Calculated properties

Hg4MgSeTe4 (I-4) was studied in HSE03, where its computed minimum direct energy gap equals 0.338 eV. AlInP2 (P-4m2) (+1.6% biaxial strain in the (001) plane) was studied in r2SCAN, where its computed minimum direct energy gap equals 2.165 eV. Experimentally, Al0.5In0.5P (alloy, F-43m) has a smallest direct gap of 2.69 eV (film, 5 K). Within PBEsol, Ge2N8SiSn3 (C2/m) is found to have a computed minimum direct energy gap of 1.069 eV. C4HfSi2Ti (P3m1) was studied in B3LYP, where its computed minimum direct energy gap equals 2.363 eV. AlAsIn2P2 (P3m1) (on the lattice of In2GaP2As) was studied in PBEsol, where its computed minimum direct energy gap equals 0.596 eV. Within HSE06@PBE, AuCsTe (Pmma) (-1.2% biaxial strain in the (001) plane) is found to have a computed minimum direct energy gap of 1.704 eV. MgO6Sc2Si (P-6m2) (at 3 GPa) was studied in rSCAN, where its computed minimum direct energy gap equals 2.598 eV. InSbSe3 (Cm) (at 0.5 GPa) was studied in HSE06, where its computed minimum direct energy gap equals 1.658 eV. Experimentally, InSbSe3 (Pnma) at ambient pressure has a band gap of 0.92 eV (optical measurement). Within GW (G0W0 from PBEsol), monoclinic hafnium(IV) oxide is found to have a computed minimum direct energy gap of 5.731 eV. As measured, it has a smallest direct gap of 5.61 eV (monoclinic, powder, 300 K, diffuse reflectance). Within PBEsol, FeSSe (Pmn2_1) (+1.2% biaxial strain in the (100) plane) is found to have a computed minimum direct energy gap of 0.933 eV. Within WC, BaSc2Si2 (P4mm) is found to have a computed minimum direct energy gap of 0.694 eV. zinc-blende InAs (F-43m) (+1.5% uniaxial strain along [111], other dimensions held) was studied in HSE06, where its computed minimum direct energy gap equals 0.272 eV. Measurements on unstrained InAs (cubic, F-43m) find a band gap of 0.36 eV (300 K). Ge3O8Zr (C222) (on the lattice of ZrTi3O8) was studied in HSEsol, where its computed minimum direct energy gap equals 3.529 eV. Within PBEsol+D3(BJ), Al8As3P2Sb3 (P3m1) is found to have a computed minimum direct energy gap of 0.170 eV. hexagonal LiO (P63/mmc) was studied in PBE, where its computed minimum direct energy gap equals 2.048 eV. Experimentally, LiO (P63/mmc) has an optical gap of 3.0 eV (powder, 295 K, UV/Vis diffuse reflectance). Within PBEsol, sodium metaniobate (Amm2) is found to have a computed minimum direct energy gap of 2.957 eV. Experiment gives NaNbO3 (Pbcm) a smallest direct gap of 4.45 eV (295 K, spectroscopic ellipsometry).